Computed values

At the DFT-PBEsol level, Au₃Pb (Pm3̄m, No. 221) (lattice fixed to that of Pd₃Pb) shows a density of states within about 0.2 eV of the Fermi energy of 0.324 states/eV per atom.

In experiments on unstrained NaNCO (R3m), the volume is 13.93 Å³/atom (diffraction). At the PET-OMat-S (machine-learned potential) level, NaNCO (R3m) (+1% biaxial strain in the (11-20) plane) shows an average volume per atom of 15 Å^3/atom.

According to HSE06@PBE, YTaS₄ (P2/c, No. 13) has a theoretical bandgap energy of 2.0 eV.

When unstrained AlN (P63mc) is measured, the band gap is 6.02 eV (298 K, direct). According to PBEsol0, wurtzite AlN (P6₃mc, No. 186) ([11̄00] axis strained uniaxially by +2.4%) has a theoretical bandgap energy of 6.0 eV.

At the DFT-PBEsol level, TiHfCN (P4/mmm) shows a density of states within about 0.2 eV of the Fermi energy of 0.283 states/eV per atom, a Fermi-surface average of vF of 6.897 10⁵ m/s, a G_VRH of 202.5 GPa, a Hill Young's modulus EH of 488.3 GPa, a c11 of 558.9 GPa and a c12 of 188.4 GPa.

At the DFT (LDA) level, MgNiAs (F4̄3m, No. 216) shows a formation energy per atom of -0.5 eV per atom.

According to HSE06@PBE, alpha-KHF₂ (I4/mcm, No. 140) (at 8 gigapascals) has a theoretical direct band gap of 10.25 eV.

At the DFT (LDA) level, ordered Hf₀.₅Ti₀.₅Si (P4/mmm, No. 123) shows a formation energy per atom of -0.5 eV per atom.

According to DFT (LDA), KCuTe (P4/nmm, No. 129) has a formation energy per atom of -0.5 eV per atom.

At the DFT-r2SCAN level, InAlN2 (R3m) (+1.6% biaxial strain in the (0001) plane, other dimensions held) shows a mh* (harmonic average over directions) of 0.396 m₀, an energy difference ΔE with respect to the unstrained lattice of 7.627 meV atom⁻¹ and an average in-plane normal stress (+ tensile, − compressive) of 5.939 GPa.

At the DFT-PBEsol level, CdZn₂Te₃ (I4̄m2, No. 119) shows a ρ_calc of 5.787 g cm⁻³, a ⟨dNN⟩ of 2.664 Å, a unit-cell parameter a of 4.380 Å, a unit cell dimension c of 18.72 Å and an average of the 4 shortest interatomic distances from the Cd site of 2.790 Å.

At the AM05 level, AgAl3 (I4/mmm) shows a density of states within about 0.2 eV of the Fermi energy of 0.336 states/eV per atom and a Fermi-surface average of vF of 13.25 10⁵ m/s.